Ti2CCl2 MXene: theory against experiment

Lattice constant c: calculated: rVV10 8.63 Å | measured: 8.697 Å (powder XRD)
Lattice constant a: calculated: rVV10 3.247 Å | measured: 3.228 Å (powder XRD)